Task: estimate the SCAN result for the V-W-Pt compound VWPt₆ in #187.
Answer: computed electronic band gap 0.00 eV

Task: estimate the PBEsol result for zinc aluminate spinel (-2.25% [110] uniaxial strain).
Answer: computed minimum direct band gap 3.951 eV

Task: estimate the HISS result for KTaAs₂ (potassium tantalum arsenide) in #122.
Answer: computed minimum direct band gap 1.270 eV

Task: estimate the r²SCAN result for the La-Au-Zn-Ag compound La₄Au₂Zn₃Ag₃ in #42.
Answer: cell parameter a 7.570 Å, lattice parameter b 9.316 Å, c-axis lattice parameter 16.23 Å, ρ 8.527 g/cm³ and nearest-neighbor distance averaged over all atoms 2.852 Å

Q: What does r²SCAN give for NaBaSF in P4/nmm?
A: The ΔHf is -2.64 eV/atom.

Q: What does DD-RSH-CAM give for MgZnC2N4 in R-3m (1 + 1 superlattice)?
A: The computed electronic band gap is 5.53 eV.

Task: estimate the LC-ωPBE result for the Ba-Sr-Sn compound BaSrSn in #216.
Answer: volume 45.8 A^3/atom

Q: What does r²SCAN give for La₃YO (lanthanum yttrium oxide) in #221 (under 0.5 GPa pressure) (remark: without LO-TO splitting)?
A: The highest Γ-point phonon frequency is 269 cm⁻¹.

Q: What does PBEsol+SOC give for the Zr-Co-Ni-Al compound Zr₃CoNi₂Al₃ in #189?
A: The average DOS within approximately ±0.2 eV of the Fermi level is 0.724 states/eV per atom.

Q: What does PBEsol give for MnRh in Pm-3m?
A: The volume is 13.3 A^3/atom.
Measurements on it find a volume of 14.10 Å³/atom (diffraction).

Q: What does MACE-MPA-0+D3(BJ) (machine-learned potential) give for MgOBr in C2/m?
A: The lowest Γ-point phonon frequency excluding acoustic modes (imaginary reported as negative) is 48.52 cm⁻¹.

Q: What does r²SCAN give for TiIrCdAl in F-43m (remark: doubtful)?
A: The isotropic average of the lattice thermal conductivity tensor at 300 K is 3.042 W/m·K and the mean phonon thermal conductivity κph at 300 K, excluding phonon-isotope scattering is 3.085 W/m·K.